First-principles data

compound & space group & method & theoretical band-gap energy [eV] & lab value \\
\hline
MgAl2S4 & R-3m & LDA (VWN) & 1.9 & MgAl2S4 (Pnma): optical gap 4.33 eV (at 13 K, by optical absorption, on a single crystal) \\